{"formula": "CaCdHf2O6", "sg": "#148", "xc": "HSE06", "volume [Å³ per atom]": 13.4}
{"formula": "Mn2Ir2Au2Al", "sg": "#139", "xc": "r2SCAN", "volume [Å³ per atom]": 15.0}
{"formula": "Cs3AsO3", "sg": "#167", "xc": "r2SCAN0", "volume [Å³ per atom]": 27.1}
{"formula": "antiperovskite Ca3SnO", "sg": "Pm-3m", "expt.": "volume = 22.59 Å³/atom (diffraction)", "xc": "HSE06", "volume [Å³ per atom]": 22.5}